{"formula": "Co3Ni3GeSi5", "sg": "Pmm2", "xc": "revTPSS", "total magnetic moment per atom [Bohr magnetons per atom]": 0.12}
{"formula": "PtGeS", "sg": "Pca21", "xc": "r²SCAN", "formation enthalpy [eV atom⁻¹]": -0.69}
{"formula": "Co4Ni", "sg": "I4/m", "case": "(110) surface, 11.6 Å film", "xc": "MS0", "E_vac − EF [eV]": 4.20}
{"formula": "Ta5VCr2", "sg": "I4/mmm", "xc": "MACE-MPA-0 (machine-learned potential)", "mean atomic volume [Å³/atom]": 16.0}
{"formula": "Y2CrAgC", "sg": "P4/mmm", "case": "Zr substituting for Y, 1 in 12", "xc": "PBEsol+DMFT", "largest screened d-shell local moment in the paramagnetic phase [μ_B]": 2.603, "largest equal-time local magnetic moment of any d shell [μ_B]": 3.034}
{"formula": "InGaAl2Sb4", "sg": "I-4", "case": "Cd_In defect, site fraction 1/5", "xc": "PET-OMAD-S (machine-learned potential)", "substitution energy [eV]": 0.42}
{"formula": "Ti3CAsN", "sg": "P-3m1", "case": "neutral V_C defect, 48-atom cell, chemical potentials of the pure elements", "xc": "BEEF-vdW", "remark": "doubtful: it includes the strain energy of another functional's geometry", "formation energy [eV]": 2.22}
{"formula": "NiCuC4N4", "case": "neutral V_C defect in a sheet, 20-atom supercell", "xc": "PBEsol+DMFT", "largest screened d-shell local moment in the paramagnetic phase [μ_B]": 0.604, "largest equal-time local magnetic moment of any d shell [μ_B]": 0.812}
{"formula": "CaPd4Sn2", "sg": "I4/mcm", "case": "Cu_Pd defect, site fraction 1/16", "xc": "PBEsol", "remark": "doubtful", "substitution energy [eV]": 0.67}
{"formula": "hexagonal Ga2S3", "sg": "P61", "case": "Br substituting for S (site 3 of 3), 1 in 18", "xc": "r²SCAN", "a-axis length [Å]": 6.521, "cell length c [Å]": 18.19, "average distance from the impurity site to the 2 nearest atoms [Å]": 2.511, "volumetric strain based on volume per atom [%]": 2.182}
{"formula": "TiNb2Ru3", "sg": "P4/mmm", "case": "Ta substituting for Ti, 1 in 4", "xc": "OFR2", "density of electronic states g(E) within roughly 0.4 eV on either side of the Fermi level [states/eV per atom]": 0.925}
{"formula": "Pd8SbP2", "sg": "C2/m", "case": "(100) face, 3.5 Å thick film", "xc": "r²SCAN+SOC", "calculated band gap [eV]": 0.00}
{"formula": "HfTiI6", "sg": "P-31m", "case": "neutral Ar_i defect, 24-atom supercell", "xc": "PBEsol+DMFT", "largest screened d-shell local moment in the paramagnetic phase [μ_B]": 1.747, "largest equal-time local magnetic moment of any d shell [μ_B]": 2.039}
{"formula": "GeO2 (germanium(IV) oxide)", "sg": "Pna21", "case": "(010) face, 14.3 Å thick film", "xc": "r²SCAN", "γ_surf [J m-2]": 1.60}
{"formula": "Ti3MoC4", "sg": "I4/mmm", "case": "(100) face, 10.7 Å thick film", "xc": "BEEF-vdW", "calculated band gap [eV]": 0.00}
{"formula": "orthorhombic silver aluminium oxide", "xc": "HISS+SOC", "calculated band gap [eV]": 3.20, "expt.": "band gap = 2.83 eV"}
{"formula": "RbNaS", "sg": "P4/nmm", "xc": "HSE06", "mean atomic volume [Å³/atom]": 28.0, "expt.": "volume = 27.78 Å³/atom (diffraction)"}
{"formula": "CsLiAg2Br4", "sg": "I222", "xc": "PBEsol", "remark": "doubtful: two programs disagree under PBEsol", "mean atomic volume [Å³/atom]": 31.0}
{"formula": "Mg3Ir2ZnSi2", "sg": "P3m1", "case": "Cu substituting for Mg (next to 4 Ir, 4 Mg and 3 Si), 1 in 12", "xc": "HSE06", "density of electronic states g(E) within roughly 0.4 eV on either side of the Fermi level [states/eV per atom]": 0.247}
{"formula": "Ca2Pd2Si", "sg": "Fdd2", "case": "Sc_Ca defect, site fraction 1/12", "xc": "r²SCAN+rVV10", "remark": "doubtful: it includes the strain energy of another functional's geometry", "substitution energy [eV]": 0.39}
{"formula": "Zn4SSe3", "sg": "Amm2", "xc": "PBEsol+D3", "calculated largest Eg near the Fermi energy [eV]": 1.192, "calculated energy gap between occupied and unoccupied states [eV]": 1.192}
{"formula": "Al5As2Sb3", "sg": "Cm", "case": "(010) face, 6.3 Å thick film", "xc": "r²SCAN", "electron affinity χ [eV]": 4.92}
{"formula": "Re6Fe6AlGa3", "sg": "Fmm2", "xc": "optPBE-vdW", "remark": "doubtful: it includes the strain energy of another functional's geometry", "formation enthalpy [eV atom⁻¹]": 0.11}
{"formula": "La3Te2S", "sg": "P-3m1", "xc": "PBEsol", "formation enthalpy [eV atom⁻¹]": -1.80}
{"formula": "orthorhombic yttrium nickelate perovskite", "case": "(001) face, 10.3 Å thick film", "xc": "r²SCAN+rVV10", "total magnetic moment per atom [Bohr magnetons per atom]": 0.20}
{"formula": "BaAu4As2", "sg": "C2/m", "case": "(010) face, 13.2 Å thick film", "xc": "HSE06", "calculated band gap [eV]": 0.17}
{"formula": "InGa3Al2P6", "sg": "C2", "case": "(100) face, 17.6 Å thick film", "xc": "WC", "remark": "doubtful: it includes the strain energy of another functional's geometry", "γ_surf [J m-2]": 0.93}
{"formula": "Cd4FeOSe4", "sg": "I-4", "case": "(100) face, 18.1 Å thick film", "xc": "HSE06", "total magnetic moment per atom [Bohr magnetons per atom]": 0.40}
{"formula": "Cs2TiClBr5", "sg": "I4mm", "case": "(100) surface, 14.9 Å film", "xc": "HSE06", "γ_surf [J m-2]": 0.07}
{"formula": "CoNiTe4", "sg": "C2/m", "case": "(010) face, 7.7 Å thick film", "xc": "rMS-RPBEl", "calculated band gap [eV]": 0.00}
{"formula": "Zr6CoSe2", "sg": "P31m", "case": "neutral Co_Zr defect (14-fold site), 27-atom supercell", "xc": "PBEsol", "density of electronic states g(E) within roughly 0.4 eV on either side of the Fermi level [states/eV per atom]": 0.759, "spin polarization ratio near the Fermi energy [%]": -3.91, "net μ_spin per cell [μ_B]": 0.596, "largest on-site spin moment [μ_B]": 0.646}
{"formula": "Y3Sn7", "sg": "Cmmm", "case": "neutral V_Sn defect (site 3 of 4), Y-rich limit, 30-atom supercell", "xc": "PET-OMAD-S (machine-learned potential)", "formation energy [eV]": 0.17}